Calculated properties

| compound | symmetry | case | functional | result | lab value |
|---|---|---|---|---|---|
| Pd2Ni2GeSi3 | Pm, No. 6 | -1.5% biaxial strain in the (001) plane, other dimensions held | DFT-PBE | electronic density of states near the Fermi level (within about 0.2 eV) 0.338 states/eV per atom; E_strain 7.226 meV/atom; average in-plane normal stress (+ tensile, − compressive) -5.516 GPa | - |
| ScGaN2 | R-3m | - | SevenNet-0+D3(BJ) (machine-learned potential) | frequency of the lowest Γ-point optical mode (negative values denote imaginary frequencies) 133.8 cm^-1 | - |
| Ni2P | P-62m, No. 189 | - | WC | electronic density of states near the Fermi level (within about 0.2 eV) 0.609 states/eV per atom | - |
| Sr2ZnMoO6 | Fm-3m, No. 225 | +1.5% biaxial strain in the (110) plane | DFT-PBEsol | volume per atom 12.6 Å³/atom | unstrained Sr2ZnMoO6 (I4/m): volume 12.46 Å³/atom (diffraction) |